Simulation summary

When PdSeS (P212121) is calculated with vdW-DF3-opt2, the density is 5.95 g/cm³, the energy above competing phases is 35 meV/atom and the states at Fermi level is 0.10 per eV per atom.
We ran r2SCAN+rVV10 on Zr7O9F10 (Pbam) and found that its net magnetic moment is 0.0 μB/atom.
We ran r2SCAN meta-GGA on Pd3Ti (I4/mmm) and found that its density is 10.27 g/cm³, its energy above competing phases is 42 meV/atom, its cohesive energy is 4.86 eV/atom and its states at Fermi level is 0.44 per eV per atom.
When Bi3SrTe4 (Pm-3m) is calculated with r2SCAN meta-GGA, the net magnetic moment is 0.0 μB/atom.
We ran r2SCAN+rVV10 on Tl2RbBSe3 (P21) and found that its net magnetic moment is 0.0 μB/atom.
We ran phonons alone in r2SCAN, at 300 K on PtSrAs (P63/mmc) and found that its mean free path of electrons at 300 K in r2SCAN is 3.2 nm.
Experiment gives BeF2 (amorphous) a refractive index of 1.275 (at 589 nm). When BeF2 (I-43m) is calculated with r2SCAN, of the electrons alone, at long wavelengths, the birefringence is 0.000 and the refractive index is 1.243.
When SnZnK2As2 (P3m1) is calculated with r2SCAN meta-GGA, the density is 3.91 g/cm³, the energy above competing phases is 13 meV/atom and the cohesive energy is 2.57 eV/atom.
When Bi2OsHf6 (P-62m) is calculated with r2SCAN, from the Fermi surface, the mean plasma frequency is 3.33 eV.
As measured, GaS (P63/mmc) has a volume of 21.57 Å³/atom (diffraction). When β-gallium monosulfide (P63/mmc) is calculated with r2SCAN+D4, the volume is 22 Å³/atom.
When Nb2PdTe6 (C2/m) is calculated with r2SCAN+rVV10, from the optical spectrum, the plasma energy of the free electrons is 1.94 eV.
When Mg2Th (P63/mmc) is calculated with r2SCAN, for the best-conducting or the mean polarisation, the energy of the lowest plasmon for the best-conducting or the mean polarisation is 12.12 eV.
When Mg2Na2KH7 (I4/mmm) is calculated with HSE06 hybrid DFT, the theoretical band gap is 4.3 eV.
When BaPdF4 (I4/mcm) is measured, the density is 5.16 g/cm³ (KBrF4 type, X-ray). When BaPdF4 (I4/mcm) is calculated with r2SCAN meta-GGA, the density is 5.11 g/cm³, the energy above competing phases is -10 meV/atom and the cohesive energy is 4.43 eV/atom.
When Ti3Y2Ca3O12 (Ia-3d) is calculated with HSE06 hybrid DFT, the theoretical least direct gap is 5.67 eV.
When NbCuF6 (R-3) is calculated with r2SCAN+D4, the net magnetic moment is 0.0 μB/atom.
When Tc3NaO9 (P-3m1) is calculated with r2SCAN meta-GGA, the formation energy is -1.6 eV/atom.
Experimentally, ThO2 (Fm-3m) has a band gap of 5.75 eV. When fluorite thorium(IV) oxide is calculated with r2SCAN meta-GGA, the theoretical band gap is 4.9 eV.
We ran r2SCAN+rVV10 on GaInCr4Sc2 (R-3m) and found that its hole mass in the heaviest direction is 0.80 mₑ, its holes' distance to the next band at their edge is 0.00 eV, its electrons' least distance to the next band, among the states near their edge is 0.24 eV and its holes' least distance to the next band, among the states near their edge is 0.00 eV.
We ran r2SCAN+rVV10 on TlKO (C2/m) and found that its density is 6.33 g/cm³, its energy above competing phases is -95 meV/atom and its cohesive energy is 3.17 eV/atom.
Experiment gives Zn3Ni2Ge (Fd-3m) a density of 7.96 g/cm³ (Ni2SiZn3 type, X-ray density, X-ray diffraction). When Zn3Ni2Ge (Fd-3m) is calculated with r2SCAN meta-GGA, the density is 8.24 g/cm³, the energy above competing phases is 13 meV/atom, the cohesive energy is 3.15 eV/atom and the states at Fermi level is 0.32 per eV per atom.
We ran r2SCAN meta-GGA on Rh2GeAs (Pmn21) and found that its logarithmic mean energy of the phonons that couple in r2SCAN is 15.0 meV and its product of λ and the phonons' mean square energy in r2SCAN is 73 meV².
We ran DFT (PBE) on GaZnMgLi (F-43m) and found that its volume is 17 Å³/atom.
When Pt3RuCsP2 (P4/nmm) is calculated with DFT (PBEsol), the volume is 20 Å³/atom.